First-principles data

Q: What does GFN1-xTB (tight binding) give for wurtzite InAs?
A: The atomic volume is 28 Å³/atom.
When InAs (F-43m) is measured, the volume is 27.79 Å³/atom (diffraction).

Task: estimate the PBE result for TiO$_{2}$ in P3$_{2}$21.
Answer: atomic volume 20 Å³/atom
In experiments on TiO2 (P42/mnm), the volume is 10.38 Å³/atom (diffraction).

Task: estimate the PBE result for Zr$_{2}$Fe$_{3}$Ge in P6$_{3}$/mmc.
Answer: atomic volume 15 Å³/atom

Task: estimate the SevenNet-l3i5+D3(BJ) (machine-learned potential) result for ordered Hf$_{0.75}$Zr$_{0.25}$O$_{2}$ in Pmm2.
Answer: atomic volume 11 Å³/atom

Task: estimate the PET-OMat-S (machine-learned potential) result for ZrTiGe2 in Pmmn.
Answer: atomic volume 18 Å³/atom

Q: What does MACE-MPA-0 (machine-learned potential) give for CaHfB4C4 in P4/m?
A: The atomic volume is 9 Å³/atom.

Q: What does LDA+U give for ordered ZnS$_{0.5}$Te$_{0.5}$ in P$\bar{4}$m2?
A: The atomic volume is 22 Å³/atom.

Task: estimate the rVV10 result for NbRuSb half-Heusler.
Answer: atomic volume 20 Å³/atom

Task: estimate the PET-MAD-S 1.6 (machine-learned potential) result for Ga2PAs in Cm.
Answer: atomic volume 21 Å³/atom

Q: What does WC give for SiZr$_{2}$TiO$_{8}$ in I$\bar{4}$?
A: The atomic volume is 10 Å³/atom.

Task: estimate the MACE-MPA-0 (machine-learned potential) result for Mg$_{14}$InSb in P$\bar{6}$m2.
Answer: atomic volume 23 Å³/atom

Task: estimate the MACE-MPA-0 (machine-learned potential) result for Se in Pm$\bar{3}$m (+1.2% isotropic strain within the (001) plane).
Answer: atomic volume 24 Å³/atom
In experiments on unstrained Se (P21/c), the volume is 28.47 Å³/atom (173 K, diffraction).

Task: estimate the rev-vdW-DF2 result for NbW₂ReSe₈ in Pmm2.
Answer: atomic volume 21 Å³/atom

Task: estimate the PET-OMat-S (machine-learned potential) result for MgNiFe4O8 in R3m (at 3 GPa).
Answer: atomic volume 11 Å³/atom

Task: estimate the MACE-MPA-0 (machine-learned potential) result for InGaAl₂O₆ in R3, rhombohedral ((101̄0) in-plane biaxial strain of -3%).
Answer: atomic volume 10 Å³/atom

Q: What does r2SCAN give for Li$_{2}$AuSb in F$\bar{4}$3m (+1.6% [111] uniaxial strain)?
A: The atomic volume is 18 Å³/atom.
As measured, unstrained Li2AuSb (F-43m) has a volume of 16.71 Å³/atom (diffraction).